According to r2SCAN meta-GGA, HfMoTi2N4 (P4mm) has an average DOS within approximately ±0.2 eV of the Fermi level of 0.479 states/eV per atom.
In the lab, HgAl2Se4 (I-4) shows a volume of 24.99 Å³/atom (diffraction). According to DFT (PBE), defect chalcopyrite HgAl2Se4 (I-4) has a V/N of 27 Å³ per atom.
Experiment gives Au (Fm-3m) a density of 19.3 g/cm³ (pure). At the DFT (PBEsol) level, Au (I4/mmm) shows a density ρ of 19.24 g/cc and an Au-site bond length averaged over the 12 nearest neighbours of 2.886 angstrom.
According to DFT (PBE), AgMo3 (P4/mmm) has a V/N of 16 Å³ per atom.
According to PET-OMat-S (machine-learned potential), PtCu3 (Pm-3m) (uniaxially strained by +2.4% along [001], zero transverse strain) has a lowest q = 0 optical phonon frequency ν_opt (minus sign if imaginary) of 124.9 cm-1.
According to r2SCAN meta-GGA, TiW3Al2C2 (P3m1) has a formation energy per atom of -0.3 eV per atom.
In the lab, unstrained InP (zinc blende, F-43m) shows a highest zone-centre phonon of 305 cm⁻¹ (single crystal, 300 K, Raman scattering). According to DFT (PBEsol), zinc blende indium phosphide (F-43m) ([111] axis strained uniaxially by -1%) (remark: without LO-TO splitting) has a top zone-centre optical mode of 299 cm-1.
When In0.5Ga0.5N (alloy, wurtzite, P63mc) is measured, the band gap is 1.75 eV (film, 295 K, optical absorption). At the vdW-DF-cx level, GaInN2 (P3m1) shows a calculated band-gap energy of 0.3 eV.